Computed values

HSE06@PBE gives MgCd2SeTe2 (space group P3m1) a calculated largest Eg near the Fermi energy of 1.487 eV and a calculated ε(lowest unoccupied) − ε(highest occupied) of 1.487 eV.
HSE06@PBE gives a sheet of InGaSeTe (space group R3m) (3 layers) a calculated band gap Eg of 1.20 eV.
rigid-ion Morse (force field) predicts that ScZnAlO4 (space group R3m) has an average volume per atom of 11.6 Å^3/atom.
HSE06 hybrid DFT gives the (110) surface of HgTe (space group F-43m) (7.0 Å film) a calculated minimum direct band gap of 1.326 eV. Experiment gives bulk HgTe (F-43m) a band gap of 0 eV (a semimetal, at an unstated temperature).
AM05 predicts that Al-site Si in KAlTe2 (space group I4/mcm) (-2% (001) epitaxial strain, dopant fraction 1/8) has a calculated largest Eg near the Fermi energy of 1.099 eV and a calculated ε(lowest unoccupied) − ε(highest occupied) of 0.000 eV.
PBE+D3(BJ) predicts that a 2D form of W2S3Se (space group Cm) (N = 2 layers) has a cleavage energy of 0.58 J m⁻².
DFT (PBEsol) gives the Sc5InN6(100) surface (space group C2/m) (film thickness 9.6 Å) a VBM depth below vacuum of 3.50 eV.
DFT (PBEsol) gives O-site N in inverse perovskite Ca3PbO (on 1 of 7 sublattice sites) an a of 4.812 Å, an average nearest-neighbor distance at the 6-coordinate dopant site of 2.369 Å and a relative variation of the volume per atom of 0.502 %.
DFT (PBEsol) gives Ge2Sb2Se2Te3 (space group Cm) (remark: doubtful: it includes the strain energy of another functional's geometry) a heat of formation of -0.09 eV/atom.
MACE-MPA-0 (machine-learned potential) predicts that Al2AsPO8 (space group I-4) has a ΘD (elastic) of 383.8 K.
DFT (PBEsol) gives a neutral P monovacancy in CuAu-type InGaP2 (periodic cell with 32 atoms) a mean outward NN displacement Δr around the defect of -0.186 Å and a displacement d_max of the most displaced host atom of 0.491 Å.
DFT (PBEsol) gives Li6Sb2Se3S3 (space group P1) a conduction-band effective mass of 0.62 mₑ.